Simulation summary

crystal; space group; case; theory; remark; mean atomic volume [Å³/atom]; lab value
tetragonal BiOBr; P4/nmm; -; SevenNet-0+D3(BJ) (machine-learned potential); -; 21; volume = 20.64 Å³/atom (diffraction)
MnIrZn4; C2/m; -; r²SCAN; -; 14; -
Ga6AlAsSb6; Imm2; -; HSE06; -; 28; -
YPd5Al2; I4/mmm; 15 GPa; r²SCAN; -; 14; -
U2Cu2In; P4/mbm; -; LDA; not the ground state; 19; -
TaFeNi2; P4/mmm; -; PBEsol; -; 12; -
KAsS3; Immm; -; PBEsol; -; 26; -
Nb3WMo3; Fmm2; -1.5% uniaxial strain along [010]; r²SCAN; -; 17; -